Computed values

| crystal | space group | system | method | remark | result | measured |
|---|---|---|---|---|---|---|
| AuCu3 | P4/nmm | - | PET-MAD-S 1.6 (machine-learned potential) | - | E_f 0.0 eV per atom | AuCu3 (phase not stated): formation enthalpy -6.84 kcal/mol (298.15 K) |
| SrGaAlSe4 | P4/nbm | - | r2SCAN | - | E_f -1.4 eV per atom | - |
| ordered Cs0.5Rb0.5NaSe0.5S0.5 | Amm2 | - | PET-MAD-S 1.6 (machine-learned potential) | - | polycrystalline transverse sound velocity 1.816 km/s; elastic Debye temperature θD 192.7 K | - |
| BaGe2As2 | P42mc | applied [001]–[100] shear of +1.5% | SOGGA11 | doubtful: the gap is so narrow that the bands may be crossed or inverted | calculated min. direct gap 0.242 eV | - |
| kappa-Al2O3 | - | - | r2SCAN | - | median optical transition energy 14.00 eV | - |
| Ni9GeSb2 | P4/mmm | - | r2SCAN | - | unit-cell edge length a 3.648 Å; c 10.87 Å; density 9.691 g/cm3; average nearest-neighbor distance 2.537 Å; shortest Sb–neighbor distance in the first coordination shell 2.580 Å; first-shell Sb bond distance (max.) 2.613 Å | - |
| Au6In2SnSb | P-6m2 | - | r2SCAN | - | E_f 0.0 eV per atom | - |
| ordered Ge1.5Si1.5C2 | Imm2 | - | PBEsol | - | reflectance at 589 nm 18.95 %; index of refraction n for 589 nm light 2.405; k at 589 nm 0.524; index of refraction n for 193 nm light 2.384; k at 193 nm 2.793 | - |
| Fe12NiPd3 | Pm-3m | - | PBEsol | - | atomic volume 12 Å^3/atom | - |
| CsPCl6 | F-43m | - | PBEsol | - | atomic volume 33 Å^3/atom | - |
| Ru3Ga2B2 | Cmmm | +1.2% axial strain in the [001] direction | r2SCAN | - | unit-cell edge length a 3.032 Å; unit-cell parameter b 17.77 Å; c 2.950 Å; density 9.702 g/cm3; average nearest-neighbor distance 2.252 Å; shortest Ru–neighbor distance in the first coordination shell 2.274 Å | - |
| non-modulated tetragonal FeNi2Ga | - | - | PBEsol | - | lowest zone-center optical phonon frequency (negative if imaginary) 193.4 cm^-1 | - |
| AuAl8 | I4/mmm | - | EAM (force field) | - | K0 81 GPa | - |
| ordered Ge1.5Si1.5C | Pm | under biaxial strain of +1.5% in the (001) plane | PET-MAD-S 1.6 (machine-learned potential) | - | total energy per atom referenced to zero strain 5.375 meV per atom; mean in-plane stress σ∥ (positive = tensile) 3.473 GPa | - |
| Ni2In3 | P-3m1 | - | PBEsol | - | E_f -0.2 eV per atom | formation enthalpy -104 kJ/mol (at 298 K) |
| SnSeTe | C2/m | - | LDA | - | atomic volume 27 Å^3/atom | - |
| Sr3Ru2O7 | I4/mmm | -1% biaxial strain in the (110) plane | HISS | - | net spin moment 0.3 μ_B/atom | - |
| Mn2CrSiS6 | R3 | - | PBEsol | - | net spin moment 0.6 μ_B/atom | - |
| In3GaAl2Sb6 | Cm | Cm-ordered, unlike-pair fraction 67% | HSE06 | - | calculated VBM–CBM gap 0.9 eV | - |
| Ba3PbS4 | P4/mmm | - | WC | - | harmonic mean of the directional hole effective masses 0.331 m₀ | - |
| FePt4Pd | P4/mmm | ↑↑ spin arrangement | r²SCAN-L | - | net spin moment 0.6 μ_B/atom | - |
| PtCd3 | I4/mmm | - | HSE06 | - | density of states within about 0.2 eV of the Fermi energy 0.250 states/eV per atom; mean carrier speed at the Fermi energy 11.60 10⁵ m/s; G_VRH 30.69 GPa; isotropic Young's modulus in the Voigt–Reuss–Hill (VRH) scheme 83.78 GPa; elastic modulus C11 122.0 GPa; elastic modulus C12 102.7 GPa | - |
| C50H56F4N4O2 | P-1 | - | PBEsol+D3(BJ) | doubtful: it includes the strain energy of another functional's geometry | E_f -0.1 eV per atom | - |
| SeO3 | R-3c | - | PBEsol | - | K0 124 GPa | - |
| Zr2In2C | R-3m | - | RPA@r²SCAN | - | E_f -0.6 eV per atom | - |
| HfTi2N3 | C2/m | under biaxial strain of +1% in the (010) plane | LDA | - | density of states within about 0.4 eV of the Fermi energy 0.399 states/eV per atom; total energy per atom referenced to zero strain 4.308 meV per atom; mean in-plane stress σ∥ (positive = tensile) 6.614 GPa | - |
| GeCl3F3Si | C2/m | at 4 GPa | r²SCAN+rVV10+SOC | - | atomic volume 19 Å^3/atom | - |
| Cd5BeS3Se3 | P3m1 | - | PBEsol+D3(BJ) | - | harmonic mean of the directional hole effective masses 0.298 m₀ | - |
| SeOCl2 | P21/m | at 2 GPa | HLE17 | - | median optical transition energy 5.325 eV | - |
| Nb2W5 | R-3m | -1% biaxial strain in the (11-20) plane | MACE-MPA-0 (machine-learned potential) | - | total energy per atom referenced to zero strain 5.095 meV per atom; mean in-plane stress σ∥ (positive = tensile) -5.006 GPa | - |
| C24H16 | P21 | at 8 GPa | TASK | - | harmonic mean of the directional hole effective masses 1.083 m₀ | - |
| In6S7 | P21/m | under biaxial strain of -0.75% in the (001) plane | HSE06 | - | calculated min. direct gap 0.805 eV | unstrained In6S7 (P21/m): band gap 0.64 eV (single crystal, electrical conductivity and Hall coefficient against temperature) |